| formula | symmetry | system | method | remark | result | lab value |
|---|---|---|---|---|---|---|
| AuCN (aurous cyanide) | P6mm, No. 183 | - | PBEsol+D3(BJ) | doubtful: it relaxed to a cell whose proportions differ from the given one's by over 8% | computed bandgap 0.17 eV | - |
| Au2Pb | Fd-3m | -1% biaxial strain in the (001) plane | PET-OMat-S (machine-learned potential) | - | volume per atom 22.2 Å^3/atom | unstrained Au2Pb (Fd-3m): volume 20.75 Å³/atom (diffraction) |
| CrMnAs2 | Pmn2_1, No. 31 | ε_biax = -0.5% in the (100) plane | MACE-MPA-0 (machine-learned potential) | - | strain energy 0.341 meV atom⁻¹; half-trace of the in-plane stress tensor (compression negative) -0.734 GPa | - |
| ordered Mg0.5Zn0.5O | P3m1, No. 156 | ε_[11-20] = -1.5%, uniaxial | rigid-ion Morse (force field) | - | strain energy 0.779 meV atom⁻¹; uniaxial tensile stress (negative in compression) -1.433 GPa | - |
| W2MoReSe8 | Imm2, No. 44 | +3% biaxial (010) strain at constant perpendicular cell length | GFN1-xTB (tight binding) | doubtful: it relaxed to a cell whose proportions differ from the given one's by over 8% | computed bandgap 0.00 eV | - |
| Rh4Co5Ni | P-6m2, No. 187 | - | MS-B86bl | doubtful: it includes the strain energy of another functional's geometry | ΔEf 0.07 eV/atom | - |
| NiCdF6 | R-3, No. 148 | ε_[0001] = -2%, uniaxial | mBJ | - | computed Eg^dir 3.611 eV | - |
| MgTaAu6 | P4/mmm, No. 123 | - | DFT (PBEsol) | - | volume per atom 17.2 Å^3/atom | - |
| ordered SnSe0.5Te0.5 | Cm, No. 8 | - | B3LYP | - | computed Eg^dir 1.624 eV | - |
| ordered Y2S0.5Se2.5 | C2/m, No. 12 | - | EV93 | - | mh* (harmonic average over directions) 0.687 mₑ | - |
| SiSSe | Pm, No. 6 | - | rev-vdW-DF2 | - | ΔE vs. Pmm2 order -3.777 meV atom⁻¹ | - |
| SrTiO3 | Amm2 | on the lattice of BaTiO3 | HSE06 hybrid DFT | - | computed Eg^dir 4.436 eV; mh* (harmonic average over directions) 1.279 mₑ | unstrained SrTiO3 (cubic perovskite, Pm-3m): smallest direct gap 3.77 eV (single crystal, 300 K, spectroscopic ellipsometry) |